| crystal | space group | system | functional | remark | result | measured |
|---|---|---|---|---|---|---|
| Y2NiReO6 | P21/c | - | r2SCAN meta-GGA | - | volume 11.5 Å³ per atom | - |
| K2RhF6 | P-3m1 | - | r2SCAN linear response, mean field | - | mean-field Néel temperature by linear response 10 K | - |
| Na3AuS2 | R-3c | - | HSEsol | - | formation energy -0.97 eV per atom | - |
| VMn2Co3As3 | C2221 | - | r2SCAN meta-GGA | - | density 7.39 g/cm³; energy above competing phases 27 meV/atom; cohesive energy 4.12 eV/atom; states at Fermi level 0.33 per eV per atom | - |
| BaLaCr2O6 | P4/mmm | - | r2SCAN+U | - | density 6.68 g/cm³ | - |
| ZrFeCo4 | F-43m | - | r2SCAN meta-GGA | - | volume 12.7 Å³ per atom | - |
| Rb3CoF6 | C2/m | - | r2SCAN+U | the magnetic order is undecided | net magnetic moment 0.40 μB per atom | - |
| SrH2 | Fm-3m | gap: HSE06, wavelength: 589, thickness: 500 | an independent-particle absorption spectrum (r2SCAN, shifted to HSE06's gap) | - | calculated height of the onset of absorption above the band gap 2.26 eV; spread of the onset of absorption between polarisations 0.00 eV; absorption coefficient at 589 nm 0.00 per μm; limiting solar efficiency of a film 500 nm thick 0.0 %; refractive index at 589 nm 1.83; birefringence at 589 nm 0.000 | - |
| AgFePt2O6 | Cmmm | - | r2SCAN+U | - | density 9.32 g/cm³; energy above competing phases 109 meV/atom | - |
| Cs2CaBr4 | I4/mmm | - | HSEsol | - | net magnetic moment 0.00 μB per atom | - |
| Sr2MnI2F4 | I4/mmm | - | r2SCAN+rVV10 | - | volume 23.1 Å³ per atom | - |
| SrYCuTe3 | Cmcm | - | r2SCAN+rVV10 | - | density 5.87 g/cm³; energy above competing phases -21 meV/atom; cohesive energy 4.41 eV/atom | - |
| Pt2Te2Se | R-3m | - | r2SCAN+rVV10 | - | volume 22.8 Å³ per atom | - |
| cotunnite-type ThS2 | - | - | HSEsol | - | calculated band gap 1.54 eV | - |
| BaMnO4 | I41/amd | - | DFT (PBE) | - | largest atomic moment 0.70 μB; magnetisation 0.11 T; size of the spin polarisation at Fermi level 100 %; lead of parallel spins over the best other order 8.1 meV per magnetic atom | - |
| Cs2Ba(O2)2 | I-42d | - | HSE06 hybrid DFT | - | calculated least direct gap 4.21 eV | - |
| stannite Cu2MnSnSe4 | I-42m | - | DFT (PBE) | - | density 5.29 g/cm³; energy above competing phases 28 meV/atom; cohesive energy 3.39 eV/atom; states at Fermi level 0.03 per eV per atom | density = 5.42 g/cm³ (tetragonal, X-ray density) |
| TiNF | Imma | - | HSE06 hybrid DFT | - | formation energy -2.25 eV per atom | - |
| Al3PSe3 | Pc | - | r2SCAN meta-GGA | - | calculated least direct gap 1.94 eV | - |
| AgIn3Te5 | P1 | - | HSE06 hybrid DFT | - | volume 35.5 Å³ per atom | - |
| HfAuIn | F-43m | - | r2SCAN with spin-orbit coupling | - | inversion energy by r2SCAN (negative if inverted) 1.15 eV | - |
| MnAuF5 | Cm | - | r2SCAN+U | - | net magnetic moment 0.00 μB per atom | - |
| CsCuUTe3 | Cmcm | - | r2SCAN+rVV10 | - | largest atomic moment 2.17 μB; magnetisation 0.00 T; lead of parallel spins over the best other order -6 meV per magnetic atom | - |
| Li2FeN2 | Ibam | - | r2SCAN meta-GGA | - | net magnetic moment 0.00 μB per atom | - |
| BeV2O6 | I4/mmm | - | r2SCAN+U | - | volume 22.7 Å³ per atom | - |
| LiTl2FeCl6 | P4/mbm | transition: Néel | r2SCAN linear response, Monte Carlo | - | Néel temperature by linear response 224 K | - |
| chalcopyrite CuGaSe2 | I-42d | - | HSE06 hybrid DFT | - | calculated least direct gap 1.36 eV; density 5.46 g/cm³; energy above competing phases -92 meV/atom | band gap = 1.7 eV (experimental value quoted from Samanta), density = 5.56 g/cm³ (chalcopyrite) |
| YNpN2 | P4/nmm | - | r2SCAN meta-GGA | the magnetic order is undecided | net magnetic moment 0.89 μB per atom | - |
| CdVF4 | Cmmm | - | r2SCAN+U | the magnetic order is undecided | net magnetic moment 0.50 μB per atom | - |
| Mn2CoAl3 | P4/mmm | - | r2SCAN meta-GGA | - | density 5.32 g/cm³; energy above competing phases 14 meV/atom; cohesive energy 4.04 eV/atom; states at Fermi level 0.37 per eV per atom | - |
| Z-phase CrTaN | P4/nmm | double counting: following, kelvin: 600 | PBEsol+DMFT at 600 K | - | magnetic ions' share of the states at the poorer edge of the gap by DMFT, taken as 0 if there is no gap or a wide band sets it 0.0 % | - |
| NaCl-type SrSe | - | - | r2SCAN meta-GGA | - | net magnetic moment 0.00 μB per atom | - |